Computed values

Al1 La2 O6 Ru1 (Fm-3m, no. 225)
functional: HSE06
largest on-site spin moment: 0.590 μB

In2Ga2Sb3P (R3m), +2% biaxial strain in the (0001) plane
functional: PBE
atomic volume: 31.8 Å³/atom

Fe2 Mn1 (C2/m, no. 12), +2.4% uniaxial deformation along [001]
functional: PBEsol
longest Mn bond length in the first coordination shell: 2.521 Å
mean strain normal to the load axis: -0.511 %

hexagonal delafossite CuScO2
functional: PBE
atomic volume: 13.1 Å³/atom
measured: volume 12.78 Å³/atom (11 K, diffraction)

ScAlN2 (R-3m), R-3m order with 12% unlike pairs
functional: PBEsol
ΔE relative to the R-3m ordered structure (25% unlike pairs): 1.198 meV atom⁻¹

C3 Hf1 V4 (P6_3/mmc, no. 194), at 5 GPa
functional: LDA
atomic volume: 10.5 Å³/atom

Mn1 Ni1 P1 (P-62m, no. 189), (11-20) biaxial strain, ε = -1.6%
functional: PBEsol
perpendicular strain ε_⊥ along the (11-20) normal: 1.598 %

LiNbO3-type ZnGeO3, (10-10) biaxial strain, ε = +2%
functional: PBE
calculated lowest direct band-gap energy E_dir: 1.005 eV

Ta (Im-3m, no. 229), at 4 GPa
functional: PBEsol+SOC
calculated energy band gap: 0.00 eV
measured: Ta (Im-3m) at ambient pressure: band gap 0 eV (a metal, no gap)

CoPtCu2Al8 (C222)
functional: PBEsol
remark: doubtful: it includes the strain energy of another functional's geometry
formation energy: -0.37 eV/atom

C1 Si1 (P3m1, no. 156)
functional: PET-OMat-S (machine-learned potential)
atomic volume: 10.9 Å³/atom
measured: C1 Si1 (51-layer polytype, R3m): volume 10.34 Å³/atom (diffraction)

O6 Si2 Sn1 Zn1 (C2/c, no. 15), (100) biaxial strain, ε = +0.75%
functional: PBEsol
strain energy: 0.448 meV atom⁻¹
average in-plane stress (tensile positive): 0.841 GPa

δ-MoN (P6_3mc, no. 186), (0001) biaxial strain, ε = +0.75%
functional: PET-OMAD-S (machine-learned potential)
atomic volume: 9.9 Å³/atom
measured: unstrained MoN (P63mc): volume 10.01 Å³/atom (diffraction)

Bi1 Li3 S3 (R3c, no. 161), at 5 GPa
functional: PBEsol
atomic volume: 16.7 Å³/atom

Bi2 Tl1 (P6/mmm, no. 191)
functional: revPBE
electronic DOS in a window of about ±0.2 eV centered on the Fermi energy: 0.511 states/eV per atom
Fermi velocity averaged over the Fermi surface: 9.985 10⁵ m/s

NaTl-type LiCd (Fd-3m, no. 227)
functional: PBEsol+D3(BJ)
remark: without LO-TO splitting
highest optical phonon frequency at Γ: 367 cm-1

Ag1 Cu5 Sn2 (Pm, no. 6), +0.8% uniaxial deformation along [001]
functional: SevenNet-0 (machine-learned potential)
atomic volume: 15.4 Å³/atom

Ge1 Se1, atomically thin sheet, uniaxial strain ε_xx = +2.4%, x ∥ shortest lattice vector
functional: HSE06@PBE
calculated energy band gap: 1.26 eV

Ge3Si5 (Amm2), -0.8% uniaxial strain along [010]
functional: r2SCAN
strain energy: 0.695 meV atom⁻¹
stress along the uniaxial loading direction (positive for tension): -1.307 GPa

Hf2 O6 Zr1 (Immm, no. 71)
functional: HSE06@PBE
calculated energy band gap: 5.44 eV

Ag1 Au2 Cu2 In1 (I4mm, no. 107)
functional: r2SCAN
electronic DOS in a window of about ±0.2 eV centered on the Fermi energy: 0.318 states/eV per atom

Ga2AlN3 (P3m1), +2% biaxial strain in the (11-20) plane, other dimensions held
functional: HSE06@PBE
calculated lowest direct band-gap energy E_dir: 3.345 eV
measured: Ga2AlN3 (alloy, P63mc): band gap 4.09 eV (film, photoluminescence peak)

La3ScAl2O9 (P4/mmm)
functional: PET-OMat-S (machine-learned potential)
remark: without LO-TO splitting
highest optical phonon frequency at Γ: 748 cm-1

Co1 Fe1 Mn1 Pd1 (P4mm, no. 99)
functional: PBEsol
density: 9.469 g cm⁻³
mean nearest-neighbor separation: 2.485 Å
unit-cell parameter a: 2.625 Å
c: 7.027 Å
average Pd-site bond length (12 nearest neighbors): 2.649 Å

Hf2 O6 Pb1 Sr1 (Pmm2, no. 25), (001) biaxial strain, ε = -1.5%
functional: MACE-MPA-0 (machine-learned potential)
atomic volume: 14.2 Å³/atom

ZrCrN2 (P4/mmm), +0.75% biaxial strain in the (001) plane
functional: PBE
magnetic moment: 0.74 μB/atom

Ge4 S1 Se2 Te1 (Pm, no. 6), uniaxial strain ∥ [100]: +2%, transverse dimensions constant
functional: rev-vdW-DF2
mean nearest-neighbor separation: 2.558 Å
smallest first-neighbour distance of sulfur: 2.412 Å
longest S bond length in the first coordination shell: 2.518 Å

Al6 Ga1 N7 (R3m, no. 160), (0001) biaxial strain, ε = +3%
functional: r2SCAN+D3(BJ)
remark: doubtful
average electron effective mass: 0.39 m_0

Mo1 S2 Se6 W3, atomically thin sheet, isotropic in-plane strain of -1%
functional: PBEsol
average electron effective mass: 1.18 m_0

Hf1 N3 Ti1 Zr1 (P3m1, no. 156), (0001)-plane biaxial strain: +1%, cell clamped out of plane
functional: SCAN
calculated energy band gap: 0.00 eV

L10 FePd (P4/mmm, no. 123)
functional: PBEsol
density: 10.22 g cm⁻³
mean nearest-neighbor separation: 2.645 Å
unit-cell parameter a: 2.664 Å
c: 3.712 Å
average Pd-site bond length (12 nearest neighbors): 2.651 Å
measured: a = 2.73, c = 3.73 Å (L1_0, small primitive tetragonal cell)

Pd1 Pt1 Si2 (Cc, no. 9)
functional: LDA
remark: doubtful: it includes the strain energy of another functional's geometry
ΔE relative to the P21/m configuration: 2.667 meV atom⁻¹